formula & symmetry & functional & result & experiment \\
\hline
Mg5Li3GeSb3 & R3m & hybrid DFT (HSE06) & computed minimum direct band gap 1.67 eV & - \\
Al2GeSe & I-42d & HSE06+D3 & computed minimum direct band gap 1.95 eV; bandgap calculated with spin–orbit coupling (SOC) 1.73 eV; density 3.72 g cm⁻³; E_hull (compound itself excluded from the hull) 46 meV/atom & - \\
γ-lithium aluminum oxide & - & hybrid DFT (HSE06) & computed minimum direct band gap 6.55 eV & - \\
TaSr2N3 & C2/c & hybrid DFT (HSE06) & computed minimum direct band gap 3.55 eV & - \\
SnAlAgTe4 & I-4 & r2SCAN+rVV10 & computed minimum direct band gap 1.21 eV & - \\
InAsSe & Pnma & HSE06+D3 & computed minimum direct band gap 1.15 eV; bandgap calculated with spin–orbit coupling (SOC) 1.13 eV; density 6.03 g cm⁻³; E_hull (compound itself excluded from the hull) 46 meV/atom & - \\
AgTaF6 & Fm-3m & hybrid DFT (HSE06) & computed minimum direct band gap 5.41 eV & - \\
copper zinc germanium sulfide (Cu2ZnGeS4) & Pc & hybrid DFT (HSE06) & computed minimum direct band gap 2.05 eV; bandgap calculated with spin–orbit coupling (SOC) 2.05 eV & Cu2ZnGeS4 (orthorhombic, Pmn21): band gap 2.1 eV; Cu2ZnGeS4 (Pmn21): smallest direct gap 2.38 eV (300 K, electrolyte electroreflectance) \\
Ag2CuSbO4 & P1 & hybrid DFT (HSE06) & computed minimum direct band gap 1.06 eV; bandgap calculated with spin–orbit coupling (SOC) 0.48 eV & - \\
β-sodium gallate & - & hybrid DFT (HSE06) & computed minimum direct band gap 4.69 eV; bandgap calculated with spin–orbit coupling (SOC) 4.69 eV & - \\
CuGePS & Pca21 & hybrid DFT (HSE06) & computed minimum direct band gap 1.57 eV; bandgap calculated with spin–orbit coupling (SOC) 1.27 eV & - \\
Gd3Si2O8Br & Pnma & hybrid DFT (HSE06) & computed minimum direct band gap 5.67 eV & - \\